an estimate of Ce³⁺'s light (r2SCAN+U ΔSCF and a learned potential's force constants) gives LaAlTeO6 (P-31c, #163) an estimated Stokes shift of Ce³⁺ of 0.40 eV and an estimated width of each of Ce³⁺'s two emission bands at 300 K of 298 meV.

an estimate of Ce³⁺'s light (r2SCAN+U ΔSCF and a learned potential's force constants) gives LaYI2Cl4 (R32, #155) an estimated Stokes shift of Ce³⁺ of 0.11 eV and an estimated width of each of Ce³⁺'s two emission bands at 300 K of 125 meV.

an estimate of Ce³⁺'s light (r2SCAN+U ΔSCF and a learned potential's force constants) gives KBaLaSiO5 (Ima2, #46) an estimated Stokes shift of Ce³⁺ of 0.55 eV and an estimated width of each of Ce³⁺'s two emission bands at 300 K of 298 meV.

an estimate of Ce³⁺'s light (PBEsol ΔSCF and a learned potential's force constants) gives Cs2SrCaBr6 (P21/c) an estimated Stokes shift of Ce³⁺ of 0.16 eV and an estimated width of each of Ce³⁺'s two emission bands at 300 K of 153 meV.

an estimate of Ce³⁺'s light (r2SCAN+U ΔSCF and a learned potential's force constants) gives YAlBr6 (P-1, #2) an estimated Stokes shift of Ce³⁺ of 0.17 eV and an estimated width of each of Ce³⁺'s two emission bands at 300 K of 157 meV.

an estimate of Ce³⁺'s light (r2SCAN+U ΔSCF and a learned potential's force constants) predicts that BaMg2Ga2N4 (P4/m, #83) has an estimated Stokes shift of Ce³⁺ of 0.08 eV and an estimated width of each of Ce³⁺'s two emission bands at 300 K of 115 meV.

an estimate of Ce³⁺'s light (PBEsol ΔSCF and a learned potential's force constants) gives Rb3GdSc2O6 (P6_3/mcm, #193) an estimated Stokes shift of Ce³⁺ of 0.23 eV and an estimated width of each of Ce³⁺'s two emission bands at 300 K of 213 meV.

an estimate of Ce³⁺'s light (r2SCAN+U ΔSCF and a learned potential's force constants) gives Lu2OF4 (P4_2/m, #84) (remark: in a strongly distorted host) an estimated Stokes shift of Ce³⁺ of 0.23 eV and an estimated width of each of Ce³⁺'s two emission bands at 300 K of 193 meV.

an estimate of Ce³⁺'s light (PBEsol ΔSCF and a learned potential's force constants) gives Cs3Gd2I9 (P6_3/mmc, #194) an estimated Stokes shift of Ce³⁺ of 0.35 eV and an estimated width of each of Ce³⁺'s two emission bands at 300 K of 224 meV.

an estimate of Ce³⁺'s light (PBEsol ΔSCF and a learned potential's force constants) gives Y2Be2SiO7 (P-421m) an estimated Stokes shift of Ce³⁺ of 0.14 eV and an estimated width of each of Ce³⁺'s two emission bands at 300 K of 166 meV.

an estimate of Ce³⁺'s light (r2SCAN+U ΔSCF and a learned potential's force constants) predicts that Rb4Sr2ZrNbO7N (P1, #1) has an estimated Stokes shift of Ce³⁺ of 0.45 eV and an estimated width of each of Ce³⁺'s two emission bands at 300 K of 285 meV.

an estimate of Ce³⁺'s light (r2SCAN+U ΔSCF and a learned potential's force constants) gives Y4Al2O9 (P21/c) an estimated Stokes shift of Ce³⁺ of 0.19 eV and an estimated width of each of Ce³⁺'s two emission bands at 300 K of 184 meV.